{"compound": "wurtzite ZnS", "space_group": "P63mc", "system": "started as wurtzite", "method": "GGA-PBEsol", "computed minimum direct energy gap [eV]": 2.081, "experimental value": "band gap = 3.91 eV (2H, 2 K, gap at Gamma)"}
{"compound": "CuAgCl2", "space_group": "P-4m2, #115", "system": "at 3 gigapascals", "method": "GLLB-SC", "computed minimum direct energy gap [eV]": 2.076}
{"compound": "low quartz (silica)", "system": "+3% biaxial (0001) strain at constant perpendicular cell length", "method": "r²SCAN+D3(BJ)-ATM", "computed minimum direct energy gap [eV]": 6.804, "experimental value": "unstrained SiO2 (P42/mnm): optical gap = 8.75 eV (single crystal, 290 K, optical absorption threshold)"}
{"compound": "ordered Ga0.5Al0.5N", "space_group": "P3m1, #156", "method": "PBE0@PBE", "computed minimum direct energy gap [eV]": 4.643}
{"compound": "PbMg3S4", "space_group": "R3m", "system": "at 1 GPa", "method": "r²SCAN", "computed minimum direct energy gap [eV]": 1.920}
{"compound": "ZrPtS4", "space_group": "P2/m, #10", "method": "HSE06@PBE", "computed minimum direct energy gap [eV]": 1.761}
{"compound": "BaCaAsI", "space_group": "Pmm2, #25", "method": "SCAN", "computed minimum direct energy gap [eV]": 1.245}
{"compound": "NaLiAs2F12", "space_group": "R-3m", "system": "at 1.5 GPa", "method": "HSE06@PBE", "computed minimum direct energy gap [eV]": 7.338}
{"compound": "lithium carbonate", "space_group": "P6_3/mmc, #194", "method": "HSE06@PBE", "computed minimum direct energy gap [eV]": 5.867, "experimental value": "Li2CO3 (C2/c): optical gap = 7.5 eV (roughly, between 7.1 and 7.6 eV by the onset's assumed shape, at 295 K, by reflection electron energy loss spectroscopy)"}
{"compound": "ordered SnZr0.5Hf0.5O3", "space_group": "Pmm2, #25", "system": "cell parameters taken from Ge2ZrHfO6", "method": "GGA-PBEsol", "computed minimum direct energy gap [eV]": 1.859}
{"compound": "Ge3SSeTe", "space_group": "P3m1, #156", "method": "AM05", "computed minimum direct energy gap [eV]": 0.405}
{"compound": "ordered Ge0.0625Si0.9375", "space_group": "Amm2, #38", "system": "+1% biaxial strain parallel to (010)", "method": "PBE0@PBE", "computed minimum direct energy gap [eV]": 1.811}
{"compound": "molybdenum trisulfide", "system": "2D form", "method": "HSE", "computed minimum direct energy gap [eV]": 1.407}
{"compound": "antiperovskite Ca3SnO", "method": "HSE", "computed minimum direct energy gap [eV]": 0.314}
{"compound": "GaAlSb2", "space_group": "R3m", "method": "HSE06@PBE", "computed minimum direct energy gap [eV]": 0.646}
{"compound": "ordered In0.5Ga0.5AlO3", "space_group": "Cm, #8", "system": "+3% biaxial strain parallel to (010)", "method": "PBE0@PBE", "computed minimum direct energy gap [eV]": 4.875}
{"compound": "ordered Sn0.75Ge0.25O2", "space_group": "I-42m, #121", "method": "GGA-PBE", "computed minimum direct energy gap [eV]": 1.103}
{"compound": "SnPtS4", "space_group": "P2/m, #10", "method": "PBE0", "computed minimum direct energy gap [eV]": 2.465}
{"compound": "ordered PbZr0.5Hf0.5O3", "space_group": "I4mm, #107", "method": "PW91", "computed minimum direct energy gap [eV]": 2.639}
{"compound": "Mg2CdZn3O6", "space_group": "Cm, #8", "system": "-0.75% uniaxial strain parallel to [001]", "method": "r²SCAN", "computed minimum direct energy gap [eV]": 1.630}
{"compound": "Pb2ZrSnO6", "space_group": "Pmm2, #25", "system": "+1% biaxial strain parallel to (001)", "method": "HSE06@PBE", "computed minimum direct energy gap [eV]": 3.422}
{"compound": "lead(II) oxide", "system": "2D form, -2% equibiaxial in-plane strain", "method": "HSE06@PBE", "computed minimum direct energy gap [eV]": 3.702}
{"compound": "CdZn3O4", "space_group": "R3m", "method": "GGA-PBE", "remark": "doubtful: the gap is so narrow that the bands may be crossed or inverted", "computed minimum direct energy gap [eV]": 0.125, "experimental value": "CdZn3O4 (alloy, P63mc): band gap = 2.46 eV (film, near-band-edge luminescence)"}
{"compound": "RbScHf2O6", "space_group": "Amm2, #38", "system": "at 7.5 gigapascals", "method": "GGA-PBE", "computed minimum direct energy gap [eV]": 3.698}